Simulation summary

- Li2BaPt2 (space group P4/mmm): r2SCAN volume 20.6 Å³ per atom
- Cs3Cu2Zn2Te7 (space group C2/m): r2SCAN+rVV10 volume 32.9 Å³ per atom
- CaPbLaF7 (space group Imm2): r2SCAN volume 14.2 Å³ per atom
- Li3TlSe (space group I4/mmm): PBE volume 20.1 Å³ per atom
- Sr(SCN)2 (space group C2/c): r2SCAN volume 19.5 Å³ per atom [lab value: volume = 19.12 Å³/atom (diffraction)]
- HgSb4Se7 (space group C2/m): r2SCAN+rVV10 volume 27.4 Å³ per atom
- ZnBe4S5 (space group Cm): HSE06 volume 15.3 Å³ per atom
- BeHCO (space group P-3m1): optB86b-vdW volume 7.9 Å³ per atom
- MgHfS2 (space group P6_3/mmc): r2SCAN volume 17.1 Å³ per atom
- K2TeBr2Cl4 (space group I4/m): r2SCAN+rVV10 volume 29.6 Å³ per atom
- Ba3GeN (space group Pnma): r2SCAN volume 32.0 Å³ per atom
- MnOs (space group Pm-3m): r2SCAN volume 13.4 Å³ per atom
- Li3Ca3As2N (space group P31m): r2SCAN volume 18.8 Å³ per atom
- RbTiF5 (space group Pmmn): r2SCAN volume 15.2 Å³ per atom
- LiAgNb2O6 (space group R3): r2SCAN volume 11.7 Å³ per atom
- LiTmSn2 (space group P4/mmm): r2SCAN volume 22.8 Å³ per atom
- In2ZrBr6 (space group I4/m): r2SCAN+rVV10 volume 31.4 Å³ per atom
- W3SiP2 (space group P-6m2), non-spin-polarized: r2SCAN volume 14.6 Å³ per atom
- YScV2O8 (space group I-4m2): r2SCAN volume 12.5 Å³ per atom
- TbSc4S5 (space group R-3m): r2SCAN volume 18.4 Å³ per atom
- KCaI3 (space group Pnma): r2SCAN+rVV10 volume 40.2 Å³ per atom
- CoIrBe2 (space group Fm-3m): r2SCAN volume 9.9 Å³ per atom
- YC (space group Fm-3m): r2SCAN volume 16.5 Å³ per atom
- CaPtGe (space group P2_13): r2SCAN volume 22.4 Å³ per atom [lab value: CaPtGe (Pnma): volume = 19.59 Å³/atom (diffraction)]
- LiNiAlSi (space group F-43m): PBEsol volume 11.7 Å³ per atom
- CrSBr (space group P4_2/mmc): r2SCAN volume 21.7 Å³ per atom
- Ca3LaBi2 (space group I4mm): r2SCAN+rVV10 volume 32.9 Å³ per atom
- HoMgIn (space group P-62m): r2SCAN volume 24.9 Å³ per atom
- CsTlWO4 (space group P-1): r2SCAN volume 20.3 Å³ per atom
- NaLi2(NO3)3 (space group C2/c): r2SCAN volume 10.4 Å³ per atom
- Y2MgCdPb2 (space group Immm): r2SCAN volume 26.4 Å³ per atom
- SrCu2O4 (space group Ibam): r2SCAN volume 13.8 Å³ per atom